Relaxed structures from a DFT study of Br on Ge's site in Ge (Fd-3m)

They can include metastable forms and reference structures, such as a clean host or a free molecule. Learned potentials proposed many of the starting structures, and made any amorphous part.

A periodic cell (BrGe53, charge -1), relaxed in r2SCAN with forces of up to 0.14 eV/Å left:
54
Lattice="8.5147 -8.5147 0 8.5147 0 8.5147 0 -8.5147 8.5147" pbc="T T T"
Br 9.091 -7.925 2.089
Ge 4.962 -3.537 2.132
Ge 7.484 -6.048 2.399
Ge 2.451 -1.017 2.399
Ge 9.233 -10.762 3.637
Ge 6.253 -7.777 3.635
Ge 3.532 -4.966 3.552
Ge 7.811 -9.203 4.932
Ge 10.627 -6.389 4.886
Ge 4.873 -6.358 5.049
Ge 7.798 -3.458 5.003
Ge 5.043 -0.701 5.004
Ge 2.139 -3.627 5.054
Ge 6.381 -10.636 6.322
Ge 9.201 -13.576 6.406
Ge 12.101 -10.648 6.389
Ge 3.443 -7.817 6.399
Ge 9.23 -7.784 6.354
Ge 6.364 -4.912 6.389
Ge 7.817 -12.044 7.734
Ge 4.973 -9.201 7.733
Ge 13.469 -6.38 7.708
Ge 10.633 -3.545 7.708
Ge 10.657 -9.207 7.754
Ge 7.805 -6.358 7.752
Ge 1.723 -6.784 7.863
Ge 4.991 -3.508 7.875
Ge 11.908 -13.624 9.036
Ge 15.091 -10.433 9.043
Ge 6.317 -13.411 9.135
Ge 3.603 -10.698 9.134
Ge 9.22 -10.624 9.176
Ge 6.39 -7.795 9.176
Ge 12.072 -7.77 9.181
Ge 9.242 -4.943 9.18
Ge 10.656 -12.08 10.524
Ge 13.543 -9.184 10.539
Ge 4.936 -6.36 10.528
Ge 7.827 -3.469 10.534
Ge 7.813 -9.201 10.592
Ge 10.645 -6.369 10.599
Ge 14.892 -13.429 11.926
Ge 12.097 -10.637 11.926
Ge 6.403 -10.611 12.04
Ge 9.227 -7.786 12.029
Ge 12.192 -16.3 12.093
Ge 9.234 -13.339 12.094
Ge 13.486 -12.042 13.377
Ge 10.687 -9.247 13.365
Ge 7.768 -6.324 13.366
Ge 12.06 -13.468 14.802
Ge 14.987 -16.284 14.88
Ge 9.242 -10.544 14.882
Ge 8.199 -8.815 16.316

A periodic cell (BrGe53, atomic moments summing to 0.6 μB), relaxed in r2SCAN:
54
Lattice="8.5147 -8.5147 0 8.5147 0 8.5147 0 -8.5147 8.5147" pbc="T T T"
Br 9.186 -7.843 1.597
Ge 4.966 -3.547 2.122
Ge 7.53 -6.103 2.344
Ge 2.408 -0.985 2.344
Ge 3.542 -4.974 3.547
Ge 9.234 -10.727 3.584
Ge 6.304 -7.795 3.581
Ge 7.819 -9.211 4.915
Ge 10.633 -6.395 4.911
Ge 4.92 -6.38 4.999
Ge 2.137 -3.597 5.001
Ge 7.799 -3.504 4.991
Ge 5.009 -0.714 4.991
Ge 6.39 -10.64 6.327
Ge 9.205 -13.516 6.382
Ge 12.079 -10.656 6.387
Ge 3.512 -7.823 6.381
Ge 9.227 -7.801 6.358
Ge 6.373 -4.95 6.387
Ge 13.468 -6.386 7.749
Ge 10.643 -3.563 7.749
Ge 7.881 -0.634 7.748
Ge 7.809 -12.044 7.752
Ge 4.983 -9.221 7.751
Ge 10.648 -9.223 7.767
Ge 2.043 -6.47 7.769
Ge 7.805 -6.382 7.768
Ge 4.97 -3.545 7.824
Ge 12.014 -13.53 9.153
Ge 6.334 -13.425 9.157
Ge 3.601 -10.695 9.157
Ge 9.223 -10.639 9.195
Ge 14.953 -10.591 9.155
Ge 6.39 -7.808 9.194
Ge 12.064 -7.796 9.195
Ge 9.232 -4.965 9.195
Ge 10.645 -12.072 10.579
Ge 7.803 -9.226 10.612
Ge 13.498 -9.216 10.581
Ge 4.957 -6.385 10.579
Ge 10.647 -6.382 10.612
Ge 7.812 -3.531 10.583
Ge 14.903 -13.478 11.998
Ge 12.067 -10.639 11.998
Ge 9.225 -7.804 12.035
Ge 12.146 -16.321 12.085
Ge 9.223 -13.396 12.087
Ge 6.393 -10.635 12.059
Ge 13.485 -12.059 13.407
Ge 10.658 -9.235 13.424
Ge 7.795 -6.37 13.424
Ge 12.065 -13.48 14.838
Ge 14.932 -16.299 14.885
Ge 9.245 -10.613 14.886

A periodic cell (BrGe53, atomic moments summing to 0.6 μB), relaxed in r2SCAN with forces of up to 0.22 eV/Å left:
54
Lattice="8.5147 -8.5147 0 8.5147 0 8.5147 0 -8.5147 8.5147" pbc="T T T"
Ge 2.157 -0.762 2.108
Ge 4.989 -3.536 2.185
Ge 7.63 -6.205 2.279
Ge 9.252 -10.653 3.536
Ge 6.363 -7.847 3.578
Ge 3.554 -4.983 3.56
Ge 7.828 -9.249 4.962
Ge 4.969 -6.388 4.989
Ge 10.67 -6.436 4.958
Ge 7.844 -3.567 4.997
Ge 2.155 -3.543 4.96
Ge 4.988 -0.711 4.994
Ge 9.194 -13.451 6.328
Ge 6.388 -10.653 6.382
Ge 12.078 -10.658 6.412
Ge 3.554 -7.872 6.382
Ge 9.223 -7.814 6.396
Ge 6.388 -4.969 6.419
Ge 7.207 -1.331 7.16
Ge 2.212 -6.27 7.653
Ge 7.809 -12.059 7.8
Ge 4.973 -9.263 7.823
Ge 10.645 -9.234 7.803
Ge 7.807 -6.4 7.813
Ge 13.487 -6.375 7.823
Ge 10.706 -3.583 7.831
Ge 4.916 -3.61 7.851
Br 8.89 -16.115 8.937
Ge 6.35 -13.428 9.226
Ge 9.226 -10.648 9.232
Ge 6.381 -7.817 9.234
Ge 12.061 -7.807 9.228
Ge 9.234 -4.976 9.229
Ge 12.034 -13.532 9.296
Ge 3.577 -10.675 9.273
Ge 14.873 -10.691 9.274
Ge 7.795 -9.245 10.641
Ge 13.467 -9.236 10.638
Ge 10.648 -6.394 10.646
Ge 10.623 -12.076 10.653
Ge 4.943 -6.445 10.675
Ge 7.819 -3.567 10.653
Ge 14.891 -13.495 12.046
Ge 12.036 -16.405 12.064
Ge 9.26 -13.513 12.097
Ge 12.069 -10.665 12.065
Ge 6.421 -10.648 12.123
Ge 9.224 -7.82 12.053
Ge 7.798 -6.395 13.443
Ge 13.487 -12.083 13.478
Ge 10.636 -9.253 13.455
Ge 14.891 -16.259 14.897
Ge 12.077 -13.508 14.905
Ge 9.318 -10.692 14.922

A periodic cell (BrGe53, charge -1), relaxed in r2SCAN with forces of up to 0.15 eV/Å left:
54
Lattice="8.5147 -8.5147 0 8.5147 0 8.5147 0 -8.5147 8.5147" pbc="T T T"
Ge 2.254 -0.752 2.027
Ge 4.926 -3.604 2.183
Ge 7.587 -6.13 2.256
Ge 9.307 -10.599 3.466
Ge 6.376 -7.798 3.539
Ge 3.518 -5.025 3.619
Ge 7.843 -9.227 4.862
Ge 10.647 -6.43 4.916
Ge 4.928 -6.478 5.011
Ge 2.066 -3.567 4.959
Ge 7.774 -3.569 4.998
Ge 4.954 -0.762 4.967
Ge 6.413 -10.636 6.32
Ge 9.138 -13.489 6.399
Ge 12.046 -10.694 6.395
Ge 3.524 -7.917 6.443
Ge 9.214 -7.824 6.356
Ge 6.341 -5 6.409
Ge 2.809 -5.702 7.062
Ge 7.713 -0.797 7.624
Ge 7.767 -12.041 7.78
Ge 4.996 -9.308 7.788
Ge 10.636 -9.236 7.775
Ge 7.801 -6.413 7.784
Ge 13.474 -6.404 7.77
Ge 10.674 -3.585 7.777
Ge 4.961 -3.559 7.854
Ge 6.303 -13.416 9.191
Ge 3.605 -10.73 9.226
Ge 9.211 -10.647 9.215
Ge 14.923 -10.634 9.206
Ge 6.377 -7.837 9.211
Ge 12.058 -7.818 9.206
Ge 9.224 -4.981 9.199
Br 8.953 -16.162 9.251
Ge 12.038 -13.51 9.269
Ge 10.638 -12.056 10.634
Ge 7.793 -9.242 10.639
Ge 13.508 -9.216 10.605
Ge 4.97 -6.409 10.637
Ge 10.647 -6.393 10.62
Ge 7.845 -3.518 10.609
Ge 12.078 -16.381 12.034
Ge 14.918 -13.476 12.002
Ge 12.081 -10.649 12.03
Ge 9.227 -7.82 12.047
Ge 9.229 -13.448 12.086
Ge 6.384 -10.674 12.066
Ge 13.499 -12.077 13.434
Ge 10.664 -9.243 13.442
Ge 7.802 -6.375 13.428
Ge 14.88 -16.315 14.829
Ge 12.069 -13.507 14.846
Ge 9.26 -10.677 14.868
